- VAlF5 in Immm: HSE06 high-frequency dielectric constant 2.07, optical refractive index 1.44, birefringence δ 0.003, sub-bandgap reflectance 0.033, α_el 5.26 Å³ per formula unit
- Aurivillius-phase W2Bi2O9 in Pbcn: r2SCAN high-frequency dielectric constant 5.58, ε_ionic 34.8, optical refractive index 2.36, birefringence δ 0.117, sub-bandgap reflectance 0.164, α_el 25.5 Å³ per formula unit
- silver hexafluorotitanate in P42/mnm: HSE06 high-frequency dielectric constant 2.54, optical refractive index 1.60, birefringence δ 0.017, sub-bandgap reflectance 0.053, α_el 11.3 Å³ per formula unit
- barium chromate in Pnma: r2SCAN (remark: has imaginary modes) high-frequency dielectric constant 3.44, optical refractive index 1.86, birefringence δ 0.008, sub-bandgap reflectance 0.090, α_el 9.90 Å³ per formula unit, highest polar longitudinal optical phonon frequency 1015 cm⁻¹; vs lab value: refractive index = 1.96 (hashemite, at 589 nm, orthorhombic)
- RbSr(CO3)F in P-6m2: HSE06 high-frequency dielectric constant 2.26, optical refractive index 1.50, birefringence δ 0.101, sub-bandgap reflectance 0.041, α_el 8.22 Å³ per formula unit
- CeBaN2 in P63/mmc: r2SCAN high-frequency dielectric constant 9.51, ε_ionic 59.5, optical refractive index 3.08, birefringence δ 0.025, sub-bandgap reflectance 0.260, α_el 13.0 Å³ per formula unit
- CoF2 in Pa-3: r²SCAN+U and HSE06 high-frequency dielectric constant 2.55, ε_ionic 7.11, optical refractive index 1.60, birefringence δ 0.000, sub-bandgap reflectance 0.053, α_el 2.62 Å³ per formula unit; vs lab value: CoF2 (P42/mnm): refractive index = 1.547 (at 589 nm, greatest principal value); CoF2 (rutile, P42/mnm): electronic permittivity = 2.25 (single crystal, in the basal plane, 300 K, infrared reflectivity)
- Al2Cs2As2O7 in Imm2: HSE06 high-frequency dielectric constant 2.72, optical refractive index 1.65, birefringence δ 0.047, sub-bandgap reflectance 0.060, α_el 21.4 Å³ per formula unit
- Al4MnZnSe8 in C2: HSE06 high-frequency dielectric constant 5.42, optical refractive index 2.33, birefringence δ 0.007, sub-bandgap reflectance 0.159, α_el 49.1 Å³ per formula unit
- BaSrNb4O12 in P4/mmm: r2SCAN (remark: has imaginary modes) high-frequency dielectric constant 5.78, optical refractive index 2.40, birefringence δ 0.000, sub-bandgap reflectance 0.170, α_el 36.9 Å³ per formula unit, highest polar longitudinal optical phonon frequency 855 cm⁻¹; vs lab value: Ba0.5Sr0.5Nb2O6 (alloy, P4bm): refractive index = 2.2734 (single crystal, at 632.8 nm, along c), size of the birefringence = 0.039 (single crystal, at 632.8 nm, 298 K)
- LaNbO6Te in P-1: HSE06 high-frequency dielectric constant 4.20, optical refractive index 2.05, birefringence δ 0.128, sub-bandgap reflectance 0.118, α_el 16.1 Å³ per formula unit
- pyrochlore indium disilicate: r2SCAN high-frequency dielectric constant 3.89, ε_ionic 14.3, optical refractive index 1.97, birefringence δ 0.000, sub-bandgap reflectance 0.107, α_el 12.3 Å³ per formula unit
- In4As3P in P-43m: r²SCAN and r²SCAN+rVV10 high-frequency dielectric constant 12.1, ε_ionic 2.88, optical refractive index 3.47, birefringence δ 0.000, sub-bandgap reflectance 0.306, α_el 41.2 Å³ per formula unit
- Ba6Nd2Ti4O17 in P63/mmc: r2SCAN (remark: has imaginary modes) high-frequency dielectric constant 4.16, optical refractive index 2.04, birefringence δ 0.050, sub-bandgap reflectance 0.117, α_el 57.8 Å³ per formula unit, highest polar longitudinal optical phonon frequency 891 cm⁻¹
- C5H9DyN2O8 in C2221: r²SCAN and r²SCAN+rVV10 high-frequency dielectric constant 2.49, ε_ionic 3.46, optical refractive index 1.58, birefringence δ 0.074, sub-bandgap reflectance 0.050, α_el 20.1 Å³ per formula unit
- AgGaSiSe4 in I-4: HSE06 high-frequency dielectric constant 6.58, optical refractive index 2.56, birefringence δ 0.006, sub-bandgap reflectance 0.193, α_el 26.3 Å³ per formula unit
- Ba3InCl3F6 in P63/m: HSE06 high-frequency dielectric constant 2.64, optical refractive index 1.63, birefringence δ 0.039, sub-bandgap reflectance 0.057, α_el 22.4 Å³ per formula unit
- CrSiSe3 in R-3: HSE06 high-frequency dielectric constant 8.08, optical refractive index 2.84, birefringence δ 0.745, sub-bandgap reflectance 0.230, α_el 18.5 Å³ per formula unit
- MnZr4P6O24 in R-3: HSE06 high-frequency dielectric constant 2.81, optical refractive index 1.68, birefringence δ 0.010, sub-bandgap reflectance 0.064, α_el 44.8 Å³ per formula unit
- VNbO4 in P2/c: r²SCAN+U and HSE06 high-frequency dielectric constant 5.46, ε_ionic 20.2, optical refractive index 2.34, birefringence δ 0.122, sub-bandgap reflectance 0.160, α_el 9.36 Å³ per formula unit
- cubic antiperovskite K3OBr: r²SCAN and r²SCAN+rVV10 high-frequency dielectric constant 2.71, ε_ionic 8.11, optical refractive index 1.65, birefringence δ 0.000, sub-bandgap reflectance 0.060, α_el 11.9 Å³ per formula unit
- Mo2Sr3N6 in Imm2: r2SCAN high-frequency dielectric constant 6.39, ε_ionic 9.93, optical refractive index 2.53, birefringence δ 0.522, sub-bandgap reflectance 0.188, α_el 27.0 Å³ per formula unit
- ScMnO3 in P21/c: r²SCAN+U and HSE06 high-frequency dielectric constant 5.01, ε_ionic 19.7, optical refractive index 2.24, birefringence δ 0.190, sub-bandgap reflectance 0.146, α_el 7.20 Å³ per formula unit
- MgCdSi2As4 in I-4: HSE06 high-frequency dielectric constant 9.48, optical refractive index 3.08, birefringence δ 0.006, sub-bandgap reflectance 0.260, α_el 33.4 Å³ per formula unit
- metanatrolite (Al2Na2Si3O10) in C2: r2SCAN high-frequency dielectric constant 2.39, ε_ionic 5.17, optical refractive index 1.55, birefringence δ 0.010, sub-bandgap reflectance 0.046, α_el 16.1 Å³ per formula unit
- ScY3O6 in R-3: r2SCAN high-frequency dielectric constant 3.86, ε_ionic 9.25, optical refractive index 1.96, birefringence δ 0.020, sub-bandgap reflectance 0.106, α_el 16.4 Å³ per formula unit
- Al5O3N3 in Pmm2: HSE06 high-frequency dielectric constant 3.29, optical refractive index 1.81, birefringence δ 0.060, sub-bandgap reflectance 0.084, α_el 12.8 Å³ per formula unit
- hannebachite (Ca2(SO3)2·H2O): r2SCAN high-frequency dielectric constant 2.68, ε_ionic 4.36, optical refractive index 1.64, birefringence δ 0.036, sub-bandgap reflectance 0.058, α_el 14.5 Å³ per formula unit
- NbCu2NaS4 in Ama2: r2SCAN high-frequency dielectric constant 4.80, optical refractive index 2.19, birefringence δ 0.304, sub-bandgap reflectance 0.139, α_el 25.5 Å³ per formula unit, highest polar longitudinal optical phonon frequency 471 cm⁻¹
- monoclinic vanadium(III) oxide: HSE06 high-frequency dielectric constant 5.69, optical refractive index 2.38, birefringence δ 0.138, sub-bandgap reflectance 0.167, α_el 7.38 Å³ per formula unit
- FeGd3O6 in Cmc21: r²SCAN+U and HSE06 high-frequency dielectric constant 4.08, ε_ionic 10.8, optical refractive index 2.02, birefringence δ 0.047, sub-bandgap reflectance 0.114, α_el 16.8 Å³ per formula unit
- MoWF6 in R-3: r²SCAN+U and HSE06 high-frequency dielectric constant 2.75, ε_ionic 2.01, optical refractive index 1.66, birefringence δ 0.051, sub-bandgap reflectance 0.061, α_el 10.0 Å³ per formula unit